First-principles data

Calculations on the (001) face of tetragonal LiUN₂ (lithium uranium nitride) in #141 (8.3 Å thin film) with DFT-HSE06 (remark: doubtful) yield a computed electronic band gap of 1.86 eV.
With r²SCAN+rVV10, we obtain for lead at the magnesium position (PbMg) in trigonal Ca₂MgCu₂ intermetallic in #164 (substituted fraction x = 1/6) a substitution energy of -0.11 eV.
Calculations on the (110) face of tetragonal Zr₃Mn₂Zn intermetallic in #123 (4.5 Å thin film) with r²SCAN+SOC yield a total magnetic moment per atom of 0.48 μ_B/atom.
Calculations on the (010) surface of Mg2Zn2S3Te in Cm (10.0 Å film) with DFT-PBEsol yield an EA of 3.44 eV.
With PBEsol+DMFT, we obtain for monoclinic Zr₂TiPdNi₃P₄ in #6 a largest long-lived d-shell local moment in the paramagnetic state of 0.104 μ_B, a maximum instantaneous local moment of a d shell of 1.607 μ_B and a mass enhancement m*/m of 1.146.
Calculations on the (311) face of beta-magnesium silicide (22.9 Å thin film) with DFT-PBEsol yield a surface energy of 1.25 J m-2.
Calculations on monoclinic tungsten diphosphide (WP₂) in #12 with DFT-HSE06 yield a near-Fermi-level density of states (DOS, window half-width ≈ 0.4 eV) of 0.203 states/eV per atom.
Calculations on the (010) face of monoclinic Zr₃MoC₂N₂ in #8 (6.4 Å thin film) with DFT-r2SCAN yield a workfunction of 3.09 eV.
With r²SCAN+SOC, we obtain for monoclinic Cu₄GaTe₅ (copper gallium telluride) in #8 a near-Fermi-level density of states (DOS, window half-width ≈ 0.4 eV) of 0.508 states/eV per atom.
With DFT-r2SCAN, we obtain for the (001) face of monoclinic CsAuTeSe₂ in #15 (14.5 Å thin film) a surface energy of 0.11 J m-2.
Calculations on the (010) face of orthorhombic BaCa₂Au₂ intermetallic in #36 (14.6 Å thin film) with mBEEF (remark: doubtful) yield a near-Fermi-level density of states (DOS, window half-width ≈ 0.2 eV) of 0.719 states/eV per atom.
Calculations on a neutral oxygen vacancy (VO) (5-fold site) in orthorhombic gadolinium aluminate (GdAlO₃) in #74 (40-atom host supercell) with HISS yield a computed largest eigenvalue gap in the neighborhood of the Fermi level of 3.811 eV, a computed occupied-unoccupied gap of 2.504 eV, a total spin magnetic moment of the cell of 56 μ_B and a maximum site-projected spin moment of 6.972 μ_B. In experiments on undoped GdAlO3 (Pnma), the optical gap is 7.08 eV (host exciton energy).
Calculations on the (100) face of orthorhombic AgPS in #62 (11.8 Å thin film) with MS-B86bl (remark: doubtful: it includes the strain energy of another functional's geometry) yield a surface energy of 0.09 J m-2.
With DFT-HSE06, we obtain for the (100) face of orthorhombic MnPt₅ intermetallic in #65 (7.7 Å thin film) a workfunction of 5.19 eV.
Calculations on a sheet of W2Mo3S10 in Cm (2 layers) with HSE06+D3(BJ) yield a computed E_g (direct) of 2.183 eV. As measured, Mo0.6W0.4S2 (alloy, P63/mmc) has an optical gap of 1.83 eV (film, 5.2 nm, A exciton peak in optical transmission).
With DFT-r2SCAN, we obtain for nickel at the platinum position (NiPt) (8-fold site) in tetragonal Y₂HfPt₃Si₄ (yttrium hafnium platinum silicide) in #115 (substituted fraction x = 1/9) a length of lattice vector a of 4.121 Å, a c-axis length of 10.57 Å, an average distance from the dopant site to its 8 nearest neighbors of 2.729 Å and a ΔV_atom/V_atom of -0.582 %.
With MS-B86bl, we obtain for platinum at the molybdenum position (PtMo) (10-fold site) in monoclinic MoAl₄ intermetallic in #8 (substituted fraction x = 1/6) a near-Fermi-level density of states (DOS, window half-width ≈ 0.4 eV) of 0.287 states/eV per atom.
With DFT-HSE06, we obtain for a (010) film of Ru2Si (about 8 Å thick, with Co for the outermost Ru) a total magnetic moment per atom of 0.58 μ_B/atom.
Calculations on oxygen at the nitrogen position (ON) (next to 6 Ti) in trigonal ScTiSnN (scandium titanium tin nitride) in #164 (substituted fraction x = 1/8) with DFT-r2SCAN yield a substitution energy of -1.05 eV.
Calculations on tetragonal Co₃Pt intermetallic in #139 with DFT-HSE06 (remark: doubtful: the cells may be in different spin or electronic states, so their differences needn't come from the stated change) yield a near-Fermi-level density of states (DOS, window half-width ≈ 0.4 eV) of 0.334 states/eV per atom, a near-E_F spin polarization of -46.54 % and a maximum site-projected spin moment of 2.226 μ_B.
Calculations on monoclinic In₅NAsPSb₂ in #6 with DFT-PBEsol yield a ρ of 5.711 g/cm3, a mean distance to the closest neighbouring atom of 2.519 Å, a length of lattice vector a of 7.319 Å, a cell length b of 4.230 Å, a c-axis length of 17.77 Å and a conventional unit cell angle β of 97.84 degrees.
Calculations on antimony at the titanium position (SbTi) in hexagonal Ti₂InN (titanium indium nitride) in #194 (substituted fraction x = 1/16) with DFT (LDA) yield a near-Fermi-level density of states (DOS, window half-width ≈ 0.4 eV) of 0.565 states/eV per atom.
Calculations on triclinic AgPt₃Au₄Al₈ intermetallic in #1 with DFT-r2SCAN yield an average distance d_avg from Pt to the 11 nearest atoms of 2.802 Å.
With WC, we obtain for a neutral tellurium vacancy (VTe) (site 2 of 2) in trigonal Pt₃SeTe₅ in #157 (27-atom supercell, referenced to the pure elements) (remark: doubtful: it includes the strain energy of another functional's geometry) a defect formation energy of 2.42 eV.